First-principles data

Task: estimate the r2SCAN meta-GGA result for InAl4N5 (Imm2).
Answer: computed widest gap in the density of states around EF 2.663 eV and computed electronic gap between occupied and empty levels 2.663 eV
As measured, Al0.8In0.2N (alloy, P63mc) has a band gap of 4.44 eV (film, in the basal plane, 300 K, spectroscopic ellipsometry).

Q: What does HSE06 hybrid DFT give for Cr substituting for Ta in Ta2SnO6 (C2/c) (1 in 8)?
A: The computed widest gap in the density of states around EF is 1.325 eV, the computed electronic gap between occupied and empty levels is 0.293 eV and the total spin magnetic moment of the cell is 1 μ_B.

Task: estimate the HSEsol result for VOF2 (Pnn2) (remark: doubtful).
Answer: computed widest gap in the density of states around EF 3.265 eV

Q: What does r2SCAN+rVV10 give for Cu2CdGeTe4 (I-42m)?
A: The computed widest gap in the density of states around EF is 0.350 eV and the computed electronic gap between occupied and empty levels is 0.164 eV.

Q: What does DFT-LDA give for a neutral tellurium vacancy (V_Te) (site 6 of 7) in Zn8STe7 (R3m) (calculated in a cell of 48 atoms) (remark: doubtful: the cells may differ in a second way, such as a distortion that only some of them made, so their differences needn't come from the stated change)?
A: The computed widest gap in the density of states around EF is 0.605 eV and the computed electronic gap between occupied and empty levels is 0.605 eV.

Task: estimate the HSE06 hybrid DFT result for a neutral Cu interstitial in GaAl3PAs3 (P3m1) (32-atom cell).
Answer: computed widest gap in the density of states around EF 0.992 eV and computed electronic gap between occupied and empty levels 0.000 eV

Task: estimate the DD-r2SCANH result for Ag substituting for Ta in M'-YTaO4 (P2/c) (1 in 4).
Answer: computed widest gap in the density of states around EF 3.211 eV and computed electronic gap between occupied and empty levels 2.973 eV
As measured, undoped YTaO4 (P2/c) has a band gap of 5.1 eV (powder, absorption edge and luminescence excitation).

Task: estimate the HSE06 hybrid DFT result for Rb substituting for K in rhombohedral KNbO3 (R3m) (1 in 7).
Answer: computed widest gap in the density of states around EF 3.710 eV and computed electronic gap between occupied and empty levels 3.710 eV

Q: What does HSE06 hybrid DFT give for a lanthanum-for-lutetium substitution (La_Lu) in LuVO4 (C2/c) (on 1 of 4 sublattice sites)?
A: The computed widest gap in the density of states around EF is 4.231 eV and the computed electronic gap between occupied and empty levels is 4.231 eV.
In the lab, undoped LuVO4 (I41/amd) shows a band gap of 3.8 eV (single crystal).

Task: estimate the r2SCANh result for the neutral sulfur self-interstitial (S_i) in La3CrAlS7 (P63) (calculated in a cell of 24 atoms) (remark: doubtful).
Answer: computed widest gap in the density of states around EF 1.390 eV

Task: estimate the r2SCAN meta-GGA result for a cadmium-for-silicon substitution (Cd_Si) (site 5 of 5) in 15R-SiC (on 1 of 35 sublattice sites).
Answer: computed widest gap in the density of states around EF 1.878 eV and computed electronic gap between occupied and empty levels 0.000 eV
As measured, undoped SiC (15R, R3m) has a band gap of 3.05 eV (indirect, exciton gap).

Task: estimate the DD-RSH-CAM result for Cl substituting for F (next to 1 V) in Cs2VF4 (I4/mmm) (1 in 20) (remark: not the ground state).
Answer: computed widest gap in the density of states around EF 6.556 eV, computed electronic gap between occupied and empty levels 6.556 eV, total spin magnetic moment of the cell 15 μ_B and largest local spin magnetic moment μ_spin 2.492 μ_B